{"formula": "sodium manganese dioxide", "sg": "P-1", "case": "+0.5% [001] uniaxial strain", "measured": "unstrained NaMnO2 (C2/m): volume = 10.70 Å³/atom (diffraction)", "xc": "PET-OMat-S (machine-learned potential)", "cell volume per atom [Å^3/atom]": 11}
{"formula": "TiO2", "sg": "P3221", "measured": "TiO2 (P42/mnm): volume = 10.39 Å³/atom (diffraction)", "xc": "GFN1-xTB (tight binding)", "cell volume per atom [Å^3/atom]": 17}
{"formula": "MgTe3", "sg": "P-42_1m", "case": "-3% equibiaxial strain in (001)", "xc": "PET-MAD-S 1.6 (machine-learned potential)", "cell volume per atom [Å^3/atom]": 34}
{"formula": "ScPb2NbO6", "sg": "Pmm2", "case": "-3% equibiaxial strain in (010)", "xc": "GGA-PBEsol", "cell volume per atom [Å^3/atom]": 13}
{"formula": "rocksalt zirconium nitride", "case": "under an applied pressure of 7.5 GPa", "measured": "ZrN (Fm-3m) at ambient pressure: volume = 11.99 Å³/atom (diffraction)", "xc": "SevenNet-l3i5 (machine-learned potential)", "cell volume per atom [Å^3/atom]": 12}
{"formula": "SrBiO2Cl", "sg": "Cmcm", "xc": "LDA", "cell volume per atom [Å^3/atom]": 19}
{"formula": "Sb2STe2", "sg": "R3m", "xc": "LDA", "cell volume per atom [Å^3/atom]": 28}
{"formula": "GeTiO4", "sg": "P6_3mc", "xc": "MACE-MPA-0 (machine-learned potential)", "cell volume per atom [Å^3/atom]": 23}
{"formula": "ZnAl2P2I2", "sg": "C2", "case": "-1% biaxial strain in the (001) plane", "xc": "GGA-PBE", "cell volume per atom [Å^3/atom]": 28}
{"formula": "bismuth antimonate", "sg": "Cmmm", "case": "+2.4% [001] uniaxial strain", "measured": "unstrained BiSbO4 (C2/c): volume = 12.86 Å³/atom (293 K, diffraction)", "xc": "PBE+D3", "cell volume per atom [Å^3/atom]": 15}
{"formula": "YInN2", "sg": "P4/mmm", "case": "+2% equibiaxial strain in (001)", "xc": "GGA-PBE", "cell volume per atom [Å^3/atom]": 14}
{"formula": "Rb2Cu2Cl3Br3", "sg": "Cm", "case": "+1% [100] uniaxial strain", "xc": "GGA-PBEsol", "cell volume per atom [Å^3/atom]": 26}
{"formula": "KBiO2", "sg": "P6_3/mmc", "measured": "KBiO2 (C2/c): volume = 18.92 Å³/atom (diffraction)", "xc": "SevenNet-l3i5 (machine-learned potential)", "cell volume per atom [Å^3/atom]": 21}
{"formula": "LiCo6P4", "sg": "P-6m2", "xc": "GGA-PBEsol", "cell volume per atom [Å^3/atom]": 11}
{"formula": "Pb2NbZrO6", "sg": "P4/mmm", "xc": "CHGNet 0.3.0 (machine-learned potential)", "cell volume per atom [Å^3/atom]": 14}
{"formula": "NbWV2O8", "sg": "P2/m", "case": "-0.75% [100] uniaxial strain", "xc": "GGA-PBE", "cell volume per atom [Å^3/atom]": 11}